CaScAg2Pb2 in P-3m1 by DFT (LDA) => atomic volume 23 A^3/atom
monoclinic RbVBr6 in C2/m, fixed RbVCl6 cell by DFT (LDA) => calculated band gap E_g 0.0 eV
GeBi2S4 in R-3m by rVV10 => hole eff. mass (directional harmonic avg.) 0.379 mₑ, G_H 25.27 GPa, E_VRH 63.03 GPa, elastic stiffness coefficient c11 96.65 GPa, elastic stiffness coefficient c12 27.25 GPa
Mo3B4 in Immm by LAK (remark: doubtful: it includes the strain energy of another functional's geometry) => E_f -0.4 eV per atom
tetragonal Ba2Sr2Cu in P4/mmm by PET-OMat-S (machine-learned potential) => elastic stiffness coefficient c44 7.98 GPa, VRH Poisson's ratio 0.245, longitudinal sound velocity v_l (polycrystalline) 2.648 km/s, transverse wave speed c_T in a polycrystalline solid 1.538 km/s, Debye temperature derived from elastic moduli 138.3 K
orthorhombic SrPbHf2O6 in Imm2 by DFT-HSE06 => calculated band gap E_g 4.7 eV
trigonal KLiMgTe2 in P3m1 by LDA+U => hole eff. mass (directional harmonic avg.) 0.574 mₑ, G_H 15.12 GPa, E_VRH 38.10 GPa, elastic stiffness coefficient c11 50.26 GPa, elastic stiffness coefficient c12 19.71 GPa
rhombohedral Li2SiTeO6 in R3 by SevenNet-0 (machine-learned potential) => incompressibility 79 GPa
trigonal BiSc3In2N6 in P3m1 by DFT-HSE06 => calculated band gap E_g 1.4 eV
orthorhombic barium disulfide (BaS2) in Immm by DFT (LDA) (remark: without LO-TO splitting) => maximum zone-center phonon frequency (no LO-TO splitting) 455 cm⁻¹ [expt.: BaS2 (C2/c): highest zone-centre phonon 474 cm⁻¹ (nanostructure, Raman)]
stannite-type Cu2HgSnTe4 by BEEF-vdW => E_f -0.1 eV per atom
ScRhPt2 in P4/mmm, -1% uniaxial strain along [100] by revTPSS => atomic volume 15 A^3/atom
tetragonal BaZn2GaSi in I4mm by PET-OMat-S (machine-learned potential) (remark: without LO-TO splitting) => maximum zone-center phonon frequency (no LO-TO splitting) 244 cm⁻¹
hexagonal CaRh3Ga2 in P6/mmm by PET-OMAD-S (machine-learned potential) => G_H 65.74 GPa, E_VRH 170.1 GPa, elastic stiffness coefficient c11 199.8 GPa, elastic stiffness coefficient c12 74.54 GPa, elastic stiffness coefficient c13 114.3 GPa, elastic stiffness coefficient c33 262.3 GPa
Sr3Sc2O5S in P4/mmm, +0.75% biaxial strain in the (001) plane by DFT-r2SCAN => calculated E_g^dir 4.023 eV
trigonal WTi5N3 in P3m1 by optB88-vdW => density of states within about 0.2 eV of the Fermi energy 0.734 states/eV per atom
tetragonal Mg2CuGaSe4 in I-42m by DFT-r2SCAN => wavenumber of the lowest-lying optical phonon at the Brillouin zone centre (negative if imaginary) 68.05 cm⁻¹, average ε_∞ 6.136, mean long-wavelength refractive index 2.477
tetragonal CsRbLi2Te2 in P4mm by rev-vdW-DF2 => atomic volume 33 A^3/atom
InGaNAs in P3m1 by DFT-PBEsol => elastic stiffness coefficient c44 32.70 GPa, VRH Poisson's ratio 0.305, longitudinal sound velocity v_l (polycrystalline) 4.828 km/s, transverse wave speed c_T in a polycrystalline solid 2.557 km/s, Debye temperature derived from elastic moduli 319.7 K
MgInAlO4 in R3m by DFT-PBEsol => E_f -2.5 eV per atom
monoclinic TaSnSi2CGe3 in Cm by DFT-PBEsol (remark: without LO-TO splitting) => maximum zone-center phonon frequency (no LO-TO splitting) 785 cm⁻¹
tetragonal CsRbMg2P2 in P4mm by DFT-PBEsol => hole eff. mass (directional harmonic avg.) 0.734 mₑ, G_H 18.04 GPa, E_VRH 43.32 GPa, elastic stiffness coefficient c11 68.96 GPa, elastic stiffness coefficient c12 8.21 GPa
hexagonal GaAg3 in P-6m2 by LDA+SOC (remark: doubtful) => Fermi-surface average of v_F 11.11 10⁵ m/s
tetragonal Ir2AgAuSn8 in I4/mmm, shear strain of +2.25% between the [001] and [100] directions by DFT-r2SCAN => avg. NN distance r_NN 2.787 angstrom, shortest bond length from Au to its first coordination sphere 2.859 angstrom, longest Au bond length in the first coordination shell 2.896 angstrom